PtNb2Se6 [C2/m], under an applied pressure of 2 GPa
functional: r²SCAN+D3(BJ)
unit cell dimension a: 12.18 Å
b-axis length: 3.354 Å
cell length c: 10.25 Å
D_calc: 7.506 g/cm^3
mean NN distance: 2.517 Å
minimum distance from Nb to its nearest neighbors: 2.590 Å

C48H26N20 [P-1]
functional: rVV10
unit cell dimension a: 6.777 Å
b-axis length: 10.64 Å
cell length c: 14.20 Å
D_calc: 1.474 g/cm^3
mean NN distance: 1.163 Å
minimum distance from N to its nearest neighbors: 1.031 Å
experimental value: a = 6.886, b = 10.615, c = 14.45 Å (single crystal, 200 K, single-crystal X-ray diffraction, on the paper's own axes)

Ta5Au3 [P4/mmm]
functional: r2SCAN
ΔE_f: -0.08 eV per atom

Pb2STe [R-3m], R-3m-type order, 38% pairs of dissimilar atoms
functional: HSE06
total energy with respect to the R-3m configuration with 25% unlike-atom pairs: -0.161 meV per atom

BaHfSb2O8 [P-3m1]
functional: MACE-MPA-0+D3(BJ) (machine-learned potential)
C44: 11.04 GPa
ν (Hill average): 0.376
longitudinal acoustic velocity (polycrystalline average): 4.079 km s⁻¹
polycrystalline transverse sound velocity: 1.817 km s⁻¹
Debye temperature from elastic constants: 233.2 K

CaRhCoSnSi [Imm2]
functional: vdW-DF2
ΔE_f: -0.48 eV per atom

SnS2O8 [C2/m], at 3 GPa
functional: evGW0@r²SCAN
calculated bandgap: 6.30 eV

K2CdGeSe4 [I-4]
functional: PBEsol
m_h* (harmonic average over directions): 0.607 mₑ
median photon energy hν for optical transitions: 4.850 eV

18R-tin diselenide
functional: rev-vdW-DF2
calculated bandgap: 0.31 eV
experimental value: SnSe2 (1T layered hexagonal (trigonal), P-3m1): band gap = 1.0 eV (optical absorption)

RbTiBr3 [P6_3/mmc], -2.4% biaxial strain in (11-20), no Poisson relaxation
functional: PET-OMat-S (machine-learned potential)
energy relative to the unstrained structure: 4.461 meV per atom
direction-averaged in-plane stress σ_ip (positive for tension): -0.917 GPa

Pb2Sn3HgTe6 [C2/m]
functional: r2SCAN
ΔE_f: -0.30 eV per atom

Nb4V2Mo3 [P-3m1], biaxially strained by -2% in the (0001) plane
functional: SevenNet-l3i5 (machine-learned potential)
cell volume per atom: 16.3 Å³/atom

Mg2Cu4SiGeS6Se2 [Cm], at 15 GPa
functional: OFR2
electron band mass: 0.38 mₑ

sigma-Ta2Al [P42/mnm]
functional: r2SCAN
cell volume per atom: 17.0 Å³/atom

SbB3N4 [Amm2]
functional: PET-OMat-S (machine-learned potential)
ΔE_f: -0.35 eV per atom

Hf2FeIn [P4/mmm]
functional: r2SCAN
unit cell dimension a: 3.040 Å
cell length c: 7.991 Å
D_calc: 11.87 g/cm^3
mean NN distance: 2.777 Å

CoCuAl2 [I4/mmm], +1% [110] uniaxial strain
functional: EAM (force field)
cell volume per atom: 13.4 Å³/atom

cubic potassium cadmium fluoride [Pm-3m], fixed RbCdF3 cell
functional: DD-r²SCANH
calculated bandgap: 8.10 eV

Ni3Pd [I4/mmm], FM
functional: OFR2
net magnetization: 0.62 μB per atom
experimental value: Ni0.75Pd0.25 (alloy, Fm-3m): saturation moment per atom = 0.59 μB

ilmenite magnesium titanate
functional: rigid-ion Morse (force field)
cell volume per atom: 10.6 Å³/atom
experimental value: volume = 10.25 Å³/atom (diffraction)

arsenic trisulfide (As2S3) [P-1], biaxially strained by -1% in the (001) plane
functional: r²SCAN+D3(BJ)
calculated direct gap E_g,dir: 2.266 eV
experimental value: unstrained As2S3 (phase not stated): smallest direct gap = 2.8 eV (single crystal, absorption)

Ni2InSn3 [P4_2/mcm]
functional: r²SCAN+rVV10
density of states within about 0.4 eV of the Fermi energy: 0.331 states/eV per atom
ΔE relative to the Pn-3m configuration: 5.738 meV per atom

In3AsS3 [Cm], biaxially strained by -0.75% in the (010) plane
functional: MGGAC
calculated bandgap: 1.38 eV

Fr3CuAg2Sb2 [C2/m]
functional: PBEsol
calculated bandgap: 1.09 eV

Ba2CoCuN [P4/mmm], on the lattice of Ba2CoAuN
functional: r2SCAN
mean NN distance: 2.532 Å
mean distance d_avg of the 10 nearest atoms from the Cu site: 3.407 Å

MnFe14Co [Cmmm]
functional: MEAM (force field)
remark: without LO-TO splitting
highest-frequency Γ mode without LO–TO splitting: 292 cm⁻¹

InB6N4As3 [Imm2], -2.4% biaxial strain in the (010) plane, other dimensions held
functional: PBEsol
density of states within about 0.4 eV of the Fermi energy: 0.083 states/eV per atom
energy relative to the unstrained structure: 19.80 meV per atom
direction-averaged in-plane stress σ_ip (positive for tension): -13.45 GPa

C2H8NO2P [P2_1/c]
functional: rVV10
calculated bandgap: 4.83 eV

H2GaCl5 [P1]
functional: LDA
remark: doubtful
m_h* (harmonic average over directions): 5.186 mₑ

C6H14N2O10 [P-1]
functional: HSE06+D3(BJ)
calculated bandgap: 4.49 eV

PbSrSTe [R3m]
functional: MS1
ΔE_f: -1.22 eV per atom

fcc krypton
functional: HSE06+D3
calculated direct gap E_g,dir: 8.646 eV
experimental value: band gap = 11.7 eV (solid, from Wannier series limit, n=2 and 3 lines, optical exciton series)